Calculated properties

Calculations on orthorhombic Ga$_{3}$AlAs$_{2}$Sb$_{2}$ (space group #25) (+1.6% biaxial strain in the (100) plane, other dimensions held) with hybrid DFT (HSE06) (remark: without LO-TO splitting) yield a highest zone-center phonon of 349 cm⁻¹. Calculations on rhombohedral CrB$_{3}$ (space group #166) with DFT (PBEsol) (remark: doubtful: the average over energy may be far from the value at the Fermi level itself, and can even change the other way) yield a density of states within about 0.2 eV of the Fermi level of 0.192 states/eV per atom. Calculations on monoclinic Be$_{2}$Zn$_{2}$Te$_{3}$Se (space group #6) with r2SCAN+D3(BJ)-ATM (remark: doubtful: it includes the strain energy of another functional's geometry) yield a formation energy of -0.54 eV per atom. Calculations on tetragonal SrC2 (space group I4/mmm) with PBEsol0 yield a theoretical band gap of 3.60 eV. Calculations on tetragonal MgTa$_{2}$Zr (space group #99) with LAK (remark: doubtful) yield a mean Fermi velocity of 2.808 10⁵ m/s. Calculations on rhombohedral InGa$_{2}$AlP$_{4}$ (space group #160) with HISS yield a theoretical band gap of 2.28 eV. With hybrid DFT (HSE06), we obtain for rhombohedral Na$_{2}$GeTeO$_{6}$ (space group #148) (on the lattice of Na2TiTeO6) a lowest optical phonon at the zone centre (negative if imaginary) of 84.29 cm⁻¹. Calculations on tetragonal AuRhCu$_{2}$ (space group #123) with vdW-DF-cx yield a formation energy of 0.05 eV per atom. Calculations on rhombohedral WZrTe$_{4}$ (space group #160) with TM (remark: doubtful: it includes the strain energy of another functional's geometry) yield a formation energy of -0.43 eV per atom. Calculations on Ag2ZnSiS4 (space group Pc) with DD-r2SCANH+SOC yield a theoretical band gap of 3.41 eV. As measured, it has an optical gap of 3.28 eV (at an unstated temperature, by diffuse reflectance spectroscopy). With hybrid DFT (HSE06), we obtain for orthorhombic NiPdAg$_{4}$ (space group #47) an elastic Debye temperature of 248.1 K. Calculations on trigonal BaLa$_{2}$Se$_{3}$ (space group #164) with r2SCAN+SOC yield a formation energy of -2.28 eV per atom. Calculations on TaW3Nb2 (space group Cmm2) with hybrid DFT (HSE06) yield a theoretical band gap of 0.00 eV. Calculations on Mo4WRu3 (space group I4/mmm) with HSEsol yield a density of states within about 0.2 eV of the Fermi level of 0.974 states/eV per atom. With DFT (r2SCAN), we obtain for hexagonal Ca$_{3}$Zn (space group #187) a density of states within about 0.2 eV of the Fermi level of 1.040 states/eV per atom, a Drude plasma energy (mean over directions) of 3.646 eV, a Drude plasma energy (in the basal plane) of 3.140 eV, a Drude plasma energy (along c) of 4.490 eV, a resistivity times mean free path, ρλ (mean over directions) of 17.39 10⁻¹⁶ Ω m² and a resistivity times mean free path, ρλ (in the basal plane) of 21.69 10⁻¹⁶ Ω m². Calculations on tetragonal Ag$_{3}$CoAl$_{4}$ (space group #123) with DFT (PBEsol) yield a magnetic moment of 0.06 μB per atom.